First-principles data

AsCs$_{3}$ in P6$_{3}$cm, #185 was studied in hybrid DFT (HSE06), where its lattice parameter along the a axis equals 10.954 Å and its lattice parameter c equals 11.300 Å. In the lab, AsCs3 (P63cm) shows a = 10.783, c = 11.147 Å (single crystal, 293 K, single-crystal X-ray diffraction).

Within AM05, gamma-AlLiO$_{2}$ is found to have a lattice parameter along the a axis of 5.193 Å and a lattice parameter c of 6.279 Å. Experimentally, it has a = 5.169, c = 6.267 Å (γ).

rocksalt BaTe was studied in AM05, where its lattice parameter along the a axis equals 6.986 Å. Measurements on BaTe (Fm-3m) find a = 7.005 Å (B1).

H$_{2}$O$_{2}$Sr in Pnma, #62 was studied in MS2, where its lattice parameter along the a axis equals 9.831 Å, its lattice parameter b equals 3.931 Å and its lattice parameter c equals 6.051 Å.

Within DFT-PBEsol, orthorhombic C$_{3}$Cr$_{7}$ is found to have a lattice parameter along the a axis of 4.446 Å, a lattice parameter b of 6.844 Å and a lattice parameter c of 11.946 Å. Experiment gives it a = 4.526, b = 7.01, c = 12.142 Å (diffraction, on the paper's own axes).

Within revPBE+D3, LiBH4 in Pnma is found to have a lattice parameter along the a axis of 6.662 Å, a lattice parameter b of 4.256 Å and a lattice parameter c of 6.533 Å.

Within optB86b-vdW, wurtz-stannite Cu$_{2}$MgS$_{4}$Si is found to have a lattice parameter along the a axis of 7.560 Å, a lattice parameter b of 6.412 Å and a lattice parameter c of 6.188 Å. When Cu2MgS4Si (Pmn21) is measured, a = 7.563, b = 6.448, c = 6.179 Å (single crystal, single-crystal X-ray diffraction, on the paper's own axes).

Within DFT (r2SCAN), Ba$_{2}$InTe$_{5}$Y in Cmc2$_{1}$, #36 is found to have a lattice parameter along the a axis of 4.573 Å, a lattice parameter b of 20.532 Å and a lattice parameter c of 14.333 Å. In the lab, it shows a = 4.514, b = 20.087, c = 14.093 Å (153 K, X-ray diffraction, on the paper's own axes).

paramelaconite (Cu$_{4}$O$_{3}$) was studied in SCAN, where its lattice parameter along the a axis equals 5.784 Å and its lattice parameter c equals 9.831 Å. Measurements on it find a = 5.84, c = 9.93 Å (paramelaconite, tetragonal).

LuSi in Cmcm, #63 was studied in vdW-DF3-opt2, where its lattice parameter along the a axis equals 4.124 Å, its lattice parameter b equals 10.213 Å and its lattice parameter c equals 3.740 Å. In the lab, LuSi (Cmcm) shows a = 4.15, c = 3.75 Å (on the paper's own axes).

Within DFT-PBEsol, Ge$_{2}$Os in C2/m, #12 is found to have a lattice parameter along the a axis of 8.997 Å, a lattice parameter b of 3.089 Å, a lattice parameter c of 7.666 Å and a lattice angle β of 119.15 °.

Within DFT (r2SCAN), Br$_{6}$TeTl$_{2}$ in P4/mnc, #128 is found to have a lattice parameter along the a axis of 7.411 Å and a lattice parameter c of 11.125 Å. In experiments on Br6TeTl2 (P4/mnc), a = 7.468, c = 10.682 Å (diffraction).

Within rVV10, Cl$_{3}$Ta in C2/m, #12 is found to have a lattice parameter along the a axis of 6.204 Å, a lattice parameter b of 9.927 Å, a lattice parameter c of 6.334 Å and a lattice angle β of 106.56 °.

Within r2SCAN+U, monoclinic O$_{2}$W is found to have a lattice parameter along the a axis of 5.622 Å, a lattice parameter b of 4.896 Å, a lattice parameter c of 5.686 Å and a lattice angle β of 118.90 °. In the lab, O2W (P21/c) shows a = 4.86, c = 2.77 Å (distorted rutile, rutile-type subcell of distorted form, on the paper's own axes).

CsS$_{2}$Sb in P2$_{1}$/c, #14 was studied in r2SCAN-L, where its lattice parameter along the a axis equals 7.879 Å, its lattice parameter b equals 9.818 Å, its lattice parameter c equals 7.077 Å and its lattice angle β equals 100.70 °. Experimentally, it has a = 7.715, c = 7.059 Å (structure determination, on the paper's own axes).

1:2 ordered perovskite Ba$_{3}$MgNb$_{2}$O$_{9}$ was studied in B3LYP, where its lattice parameter along the a axis equals 5.830 Å and its lattice parameter c equals 7.156 Å. Measurements on Ba3MgNb2O9 (P-3m1) find a = 5.776, c = 7.089 Å (hexagonal perovskite, ceramic, 298 K).